When an In$_\text{Tl}$ center in monoclinic Tl$_2$PdHgCl$_6$ (thallium palladium mercury chloride) in C2/m, no. 12 (site fraction 1/6) is calculated with r2SCAN meta-GGA, the a is 11.72 Å, the length of lattice vector b is 6.915 Å, the unit-cell edge length c is 8.028 Å, the ⟨d⟩ from the doped site to its 9 NNs is 3.421 Å and the relative change in mean atomic volume is 0.064 %. Experiment gives PbTe (Fm-3m) a volume of 33.61 Å³/atom (298 K, diffraction). We ran DFT-LDA on altaite (lead telluride) and found that its cell volume per atom is 32.4 Å³ per atom. When the silicon (311) surface (hydrogen-terminated film, 6.6 Å thick) is calculated with DFT-LDA, the electron affinity is 3.61 eV. When the tetragonal strontium hydride fluoride (101) surface in P4/nmm, no. 129 (d$_{slab}$ = 13.3 Å) is calculated with PET-MAD-S 1.6 (machine-learned potential), the surface energy σ is 0.42 J/m^2. When the 3R delafossite YCuO$_2$ (10-10) surface (d$_{slab}$ = 7.1 Å) is calculated with DFT (PBEsol), the mean nearest-neighbour distance is 1.866 Å, the slab thickness d between the centres of the outermost atoms is 6.188 Å and the minimum interatomic distance is 1.714 Å. We ran HSE06 hybrid DFT on monoclinic CaZrTi$_2$O$_7$ (calcium zirconium titanium oxide) in C2, no. 5 and found that its a is 6.676 Å, its length of lattice vector b is 9.126 Å and its unit-cell edge length c is 5.153 Å. We ran WC on tetragonal intermetallic Rh$_2$AuIn in P4/mmm, no. 123 and found that its density of states within about 0.4 eV of the Fermi energy is 0.867 states/eV per atom. We ran DFT (PBEsol) on Rh2AgZn3 in Cmmm and found that its ΔH$_f$ is -0.33 eV per atom. We ran HISS on a sheet of TeAsCl in P3m1 (2 layers) and found that its CBM effective mass is 0.20 m_e. We ran N12-SX on the orthorhombic ordered Cd$_{0.5}$Zn$_{0.5}$S (110) surface in Pmn2$_1$, no. 31 (d$_{slab}$ = 13.7 Å) and found that its calculated E$_{gap}$ is 2.88 eV. We ran DFT (PBEsol) on the orthorhombic Ti$_2$BN (001) surface in Cmcm, no. 63 (d$_{slab}$ = 9.0 Å) and found that its surface energy σ is 3.13 J/m^2. When orthorhombic intermetallic TiNbNi in Ima2, no. 46 is calculated with r2SCAN meta-GGA, the cell volume per atom is 15.0 Å³ per atom.